Calculated properties

When orthorhombic AgPS (Pnma) (+2.4% (001) biaxial strain, out-of-plane dimension fixed) is calculated with DFT-r2SCAN, the average nearest-neighbor distance is 2.202 Å, the min. P–1NN distance is 2.081 Å and the first-shell P bond distance (max.) is 2.443 Å.
We ran DFT-PBEsol on tetragonal ordered TiPtCuIn0.5Al0.5 (P-4m2) and found that its formation energy per atom is -0.6 eV atom⁻¹.
We ran DFT-PBEsol on rhombohedral BaIrZnIn (R3m) and found that its C13 is 39.45 GPa, its C33 is 65.33 GPa, its C44 is 17.66 GPa, its direction-averaged Drude plasma frequency is 3.659 eV, its ħω_p,ab is 4.083 eV and its c-axis Drude plasma frequency is 2.612 eV.
We ran DFT-PBEsol on hexagonal SrSn5 (P6/mmm) and found that its room-temperature resistivity is 29 μΩ-cm.
We ran DFT-r2SCAN on trigonal Ca2CdTe3 (P-3m1) and found that its density is 5.123 g/cm³, its average nearest-neighbor distance is 3.122 Å, its lattice parameter a is 4.451 Å, its lattice constant c is 10.87 Å and its average nearest-neighbor distance at the 6-coordinate Cd site is 3.072 Å.
When monoclinic B5P2AsBi2 (C2) (5 GPa) is calculated with DFT-HSE06, the calculated band gap Eg is 1.5 eV.
We ran HSE06+D3 on triclinic Al2SeSBr2 (P-1) (fixed Al2SeSCl2 cell) and found that its lowest zone-centre optic mode frequency (negative when imaginary) is 43.46 1/cm.
When hexagonal ScAuO2 (P6_3/mmc) is calculated with LAK, the calculated lowest direct band-gap energy E_dir is 2.515 eV.
We ran DFT-PBEsol on monoclinic K2CdSiS3Te (Cm) (remark: without LO-TO splitting) and found that its top zone-centre optical mode is 516 1/cm.
When BaSe3 (Cmcm) is calculated with PET-OMAD-S (machine-learned potential), the incompressibility is 20 GPa.
When monoclinic BaSr2Mg2O5 (C2/m) is calculated with rigid-ion Morse (force field), the volume is 15 Å³/atom.
We ran DFT-r2SCAN on PbZn3Se2Te2 (Amm2) and found that its density is 6.013 g/cm³, its average nearest-neighbor distance is 2.571 Å, its lattice parameter a is 4.199 Å, its lattice parameter b is 9.627 Å, its lattice constant c is 11.15 Å and its average nearest-neighbor distance at the 4-coordinate Zn site is 2.606 Å.
When MgFeNi2C (P4/mmm) is calculated with DFT-PBEsol, the transverse elastic wave velocity in the polycrystal is 3.950 km s⁻¹ and the Debye temperature (elastic) is 596.5 K.
We ran PET-OMat-S (machine-learned potential) on Al4N3P (Cm) and found that its Debye temperature (elastic) is 751.1 K.
When rhombohedral Y2N (R-3m) is calculated with HSE06+D3(BJ), the volume is 20 Å³/atom.
When cubic platinum digermanide (Fm-3m) is calculated with HSE12s+SOC (remark: without LO-TO splitting), the top zone-centre optical mode is 178 1/cm.
We ran DFT-r2SCAN on tetragonal Pt3Cu (P4/mmm) (fixed Au3Cu cell) and found that its phonon-induced electrical resistivity parallel to the basal plane at 300 K is 28.03 μΩ-cm, its ρph(300 K) along c is 33.26 μΩ-cm, its electron-phonon interaction constant lambda is 0.945 and its mean free path le of conduction electrons at 300 K is 3.125 nm.
When hexagonal Sc3IrRh2Ga3 (P-62m) is calculated with PET-OMAD-S (machine-learned potential), the formation energy per atom is -0.9 eV atom⁻¹.
When monoclinic Ta2ZrCN2 (Pm) is calculated with MACE-MPA-0 (machine-learned potential), the volume is 12 Å³/atom.
When SrCaZn2Te2O10 (C2) is calculated with DFT-PBEsol, the total (electronic + ionic) dielectric constant is 13.
We ran B3LYP on tetragonal Ag2CdGeS4 (I-42m) (+2% [100] uniaxial strain) and found that its calculated band gap Eg is 1.9 eV. In experiments on unstrained Ag2CdGeS4 (Pna21), the band gap is 2.32 eV (UV/vis/NIR diffuse reflectance).
When triclinic ordered CaZn1.5Cd0.5Se2Te (P1) is calculated with DFT-r2SCAN, the lowest zone-centre optic mode frequency (negative when imaginary) is 39.11 1/cm, the average electronic part of the relative permittivity is 6.530 and the long-wavelength index of refraction (isotropic average) is 2.555.
We ran SevenNet-l3i5 (machine-learned potential) on RuTiAl (I4mm) and found that its lowest zone-centre optic mode frequency (negative when imaginary) is 103.7 1/cm.
We ran DFT-r2SCAN on gamma-magnesium orthogermanate and found that its lattice parameter a is 8.248 Å, its density is 4.386 g/cm³ and its average nearest-neighbor distance is 1.863 Å. Experiment gives it a = 8.25 Å (spinel, neutron powder diffraction) and a density of 4.389 g/cm³ (spinel, single crystal, 298 K).
When L12 TiAl3 (Pm-3m) (+1% uniaxial strain along [110]) is calculated with DFT-HSE06 (remark: without LO-TO splitting), the top zone-centre optical mode is 353 1/cm.
When rhombohedral ordered Ga0.6Al0.4As0.8Sb0.2 (R3m) is calculated with DFT-PBEsol, the Hill shear modulus is 36.77 GPa, the isotropic Young's modulus in the Voigt–Reuss–Hill (VRH) scheme is 92.73 GPa, the C11 is 118.0 GPa, the C12 is 40.92 GPa, the C13 is 33.02 GPa and the C33 is 131.8 GPa.
When cubic NbCu5 (F-43m) (fixed ZrCu5 cell) is calculated with DFT (LDA), the calculated band gap Eg is 0.0 eV.
When PoTeSe4 (C2) is calculated with rVV10, the formation energy per atom is 0.0 eV atom⁻¹.
We ran DFT-PBEsol on V2CuS4 (Imm2) (at 5 GPa) (remark: without LO-TO splitting) and found that its top zone-centre optical mode is 565 1/cm.
When Mg5Se3Te2 (Imm2) is calculated with PET-OMAD-S (machine-learned potential), the Hill shear modulus is 12.48 GPa, the isotropic Young's modulus in the Voigt–Reuss–Hill (VRH) scheme is 33.92 GPa, the Voigt-Reuss-Hill Poisson ratio ν_VRH is 0.359, the vL (polycrystal) is 4.002 km s⁻¹, the transverse elastic wave velocity in the polycrystal is 1.878 km s⁻¹ and the Debye temperature (elastic) is 205.3 K.
When SnNI (P4/nmm) is calculated with rVV10+SOC, the DOS within ~0.2 eV of EF is 0.755 states/eV per atom.
We ran PET-OMAD-S (machine-learned potential) on tetragonal ordered NaAl0.5Ga0.5S2 (I-4) and found that its lowest zone-centre optic mode frequency (negative when imaginary) is 87.27 1/cm.